[DFT-PBE] zinc-blende GaSb [F-43m] (remark: doubtful): Vickers hardness predicted by an empirical model = 4.067 GPa, polycrystalline longitudinal sound velocity = 3.903 km/s, polycrystalline transverse sound velocity = 2.255 km/s, elastic Debye temperature θD = 239.8 K; vs experiment: Knoop hardness = 4.48 GPa (sphalerite, varies by 0.27 GPa with indenter orientation), longitudinal speed of sound = 4.3 km/s, transverse speed of sound = 2.52 km/s, Debye temperature = 269 K
[PET-MAD-S 1.6 (machine-learned potential)] diamond-cubic germanium [Fd-3m]: Vickers hardness predicted by an empirical model = 5.422 GPa, polycrystalline longitudinal sound velocity = 4.533 km/s, polycrystalline transverse sound velocity = 2.617 km/s, elastic Debye temperature θD = 304.1 K; vs experiment: Knoop hardness = 800 kgf/mm² (diamond, 298 K), longitudinal speed of sound = 5.18 km/s (293 K), transverse speed of sound = 3.1 km/s (293 K), Debye temperature = 374 K (pure)
[GFN1-xTB (tight binding)] cubic gallium monoarsenide: Vickers hardness predicted by an empirical model = 4.505 GPa, polycrystalline longitudinal sound velocity = 4.374 km/s, polycrystalline transverse sound velocity = 2.445 km/s, elastic Debye temperature θD = 280.7 K; vs experiment: Knoop hardness = 750 kgf/mm² (300 K), longitudinal speed of sound = 5.2 km/s (cubic), transverse speed of sound = 3.35 km/s (300 K), Debye temperature = 344 K (cubic)
[DFT-PBE] In4PN3 [P-43m] (remark: doubtful): Vickers hardness predicted by an empirical model = 5.849 GPa, polycrystalline longitudinal sound velocity = 4.995 km/s, polycrystalline transverse sound velocity = 2.539 km/s, elastic Debye temperature θD = 321.0 K
[PW91] zinc blende indium monoantimonide [F-43m]: Vickers hardness predicted by an empirical model = 3.013 GPa, polycrystalline longitudinal sound velocity = 3.445 km/s, polycrystalline transverse sound velocity = 1.911 km/s, elastic Debye temperature θD = 192.0 K; vs experiment: Knoop hardness = 2.16 GPa, longitudinal speed of sound = 3.66 km/s (298 K), transverse speed of sound = 1.91 km/s (293 K), Debye temperature = 200 K (zincblende, from elastic constants)
[GFN1-xTB (tight binding)] zinc blende gallium monophosphide: Vickers hardness predicted by an empirical model = 5.910 GPa, polycrystalline longitudinal sound velocity = 5.708 km/s, polycrystalline transverse sound velocity = 3.248 km/s, elastic Debye temperature θD = 380.6 K; vs experiment: Knoop hardness = 945 kgf/mm², or 9.27 GPa (sphalerite, 25 g load), longitudinal speed of sound = 6.32 km/s (298 K), transverse speed of sound = 3.75 km/s, Debye temperature = 460 K (zincblende, 300 K)
[CHGNet 0.3.0 (machine-learned potential)] c-elemental silicon: Vickers hardness predicted by an empirical model = 6.334 GPa, polycrystalline longitudinal sound velocity = 7.412 km/s, polycrystalline transverse sound velocity = 4.279 km/s, elastic Debye temperature θD = 518.0 K; vs experiment: microindentation hardness = 1150 kgf/mm², longitudinal speed of sound = 8430 m/s, transverse speed of sound = 5.34 km/s, Debye temperature = 658 K (value at 0 K)
[PET-OMAD-S (machine-learned potential)] aluminium antimonide [F-43m]: Vickers hardness predicted by an empirical model = 4.441 GPa, polycrystalline longitudinal sound velocity = 4.525 km/s, polycrystalline transverse sound velocity = 2.635 km/s, elastic Debye temperature θD = 282.7 K; vs experiment: Knoop hardness = 4 GPa, longitudinal speed of sound = 4.91 km/s, transverse speed of sound = 2.84 km/s, Debye temperature = 292 K